Simulation summary

Measurements on CaB2SnO6 (R-3) find a volume of 10.96 Å³/atom (diffraction). According to SevenNet-l3i5 (machine-learned potential), dolomite-type CaB<sub>2</sub>SnO<sub>6</sub> has a volume of 11.4 A^3/atom. At the DFT-PBEsol level, CoRu<sub>2</sub>Ni (space group P3m1, #156) shows a volume of 12.1 A^3/atom. According to PET-MAD-S 1.6 (machine-learned potential), LaYSb<sub>2</sub> (space group P4/mmm, #123) has a volume of 32.6 A^3/atom. At the MACE-MPA-0 (machine-learned potential) level, LuGaO<sub>3</sub> (space group C2/m, #12) shows a volume of 12.2 A^3/atom.